When Li2O (Fm-3m) is measured, the Young's modulus is 140 GPa (ceramic), the C11 is 216 GPa and the C12 is 21.5 GPa (300 K, inelastic neutron scattering).
Task: estimate the GGA-PBEsol result for α-Li2O.
Answer: aggregate shear modulus 71.2 GPa, Young's modulus of a randomly oriented polycrystal 166 GPa, Poisson's ratio (polycrystalline average) 0.166, stiffness matrix element C11 209 GPa, stiffness matrix element C12 19.8 GPa and stiffness matrix element C13 19.8 GPa

As measured, Nd2Ti2O7 (P21) has a volume of 12.25 Å³/atom (diffraction).
Task: estimate the HSEsol result for Nd2Ti2O7 (P21).
Answer: mean atomic volume 12 Å3/atom

In experiments on SiC (F-43m), the longitudinal speed of sound is 11.2 km/s (cubic) and the Debye temperature is 1200 K (3C, 300 K). In experiments on SiC (phase not stated), the transverse speed of sound is 7.6 km/s (macroscopically isotropic).
Task: estimate the LAK result for 3C-SiC (F-43m).
Answer: longitudinal velocity of sound 12.5 km/s, transverse sound velocity 8.12 km/s and Debye temperature θD 1205 K

When ScGdO3 (Pnma) is measured, the volume is 12.47 Å³/atom (diffraction).
Task: estimate the vdW-DF-cx result for orthorhombic ScGdO3.
Answer: mean atomic volume 12 Å3/atom

Task: estimate the DFT-LDA result for PdCs2Se8 (No. 142).
Answer: E_form -0.5 eV/atom

In the lab, NbO2 (I41/a) shows a formation enthalpy of -796.6 kJ/mol (298 K).
Task: estimate the PBE+D3 result for distorted-rutile NbO2 (No. 88).
Answer: E_form -2.5 eV/atom

As measured, Mn2Ta (P63/mmc) has a formation enthalpy of -43.51 kJ/mol (C14 Laves, MgZn2-type, high-temperature direct synthesis calorimetry).
Q: What does revPBE give for Mn2Ta (No. 194)?
A: The E_form is -0.2 eV/atom.

Measurements on CaIrO3 (Cmcm) find a saturation moment per atom of 0.008 μB (polycrystal, 5 K, SQUID magnetometry).
Task: estimate the HSE result for CaIrO3 (Cmcm) (remark: in its own antiferromagnetic order).
Answer: net magnetization 0.0 μB per atom

Experimentally, SrO (Fm-3m) has a formation enthalpy of -3.068 eV/atom (298 K, Kubaschewski thermochemical tables).
Q: What does vdW-DF2 give for NaCl-type SrO?
A: The E_form is -3.1 eV/atom.

In the lab, EuO (Fm-3m) shows a volume of 17.01 Å³/atom (diffraction).
Task: estimate the rVV10 result for rock-salt EuO.
Answer: mean atomic volume 16 Å3/atom

When SnVRh2 (I4/mmm) is measured, the volume is 15.04 Å³/atom (diffraction).
Q: What does B3LYP give for SnVRh2 (No. 139)?
A: The mean atomic volume is 16 Å3/atom.

Q: What does rev-vdW-DF2 give for Ta2Mn3O8 (No. 88)?
A: The local spin moment on Mn is 4.06 μ_B.

Task: estimate the r2SCAN+D4 result for Tl2CdSnSe4 (I-42m).
Answer: mean atomic volume 29 Å3/atom

Task: estimate the revPBE+D3 result for Re4Si7 (Cm).
Answer: unit-cell edge length a 22.875 angstrom, unit-cell parameter b 3.105 angstrom, lattice constant c 8.246 angstrom and lattice parameter β 92.45 deg

In experiments on Cs2SO4 (Pnma), the volume is 20.00 Å³/atom (diffraction).
Q: What does r2SCAN0 give for Cs2SO4 (Pnma)?
A: The mean atomic volume is 20 Å3/atom.

Task: estimate the HSE result for beta-AuTi3 (No. 223).
Answer: local spin moment on Ti 0.53 μ_B

Experiment gives TlBr (Pm-3m) a formation enthalpy of -173 kJ/mol (CsCl type).
Task: estimate the r2SCAN0 result for CsCl-type TlBr (Pm-3m).
Answer: E_form -1.0 eV/atom

Experimentally, CuSO4·5H2O (P-1) has a formation enthalpy of -2279.7 kJ/mol for CuSO4(H2O)5.
Task: estimate the r2SCAN+D3 result for blue vitriol (CuSO4·5H2O).
Answer: E_form -1.1 eV/atom

Task: estimate the HSEsol result for In3Ru (No. 136).
Answer: E_form -0.3 eV/atom

Task: estimate the HSEsol result for IrAs3 (No. 204).
Answer: stiffness matrix element C33 313 GPa, stiffness matrix element C44 99.6 GPa and stiffness matrix element C66 99.6 GPa

Q: What does HSEsol give for inverse spinel In2MgS4 (No. 74)?
A: The bulk modulus B is 80 GPa.

As measured, CuF2 (P21/c) has an ordered moment of 0.75 μB (for Cu, at 1.9 K, by neutron diffraction, on a powder).
Task: estimate the optB88-vdW result for monoclinic CuF2.
Answer: local spin moment on Cu 0.62 μ_B

Q: What does SCAN give for PbAlO(BO3) (Pnma)?
A: The E_form is -2.5 eV/atom.

Q: What does vdW-DF3-opt2 give for Ti3GeC2 MAX phase?
A: The stiffness matrix element C33 is 339 GPa, the stiffness matrix element C44 is 139 GPa and the stiffness matrix element C66 is 136 GPa.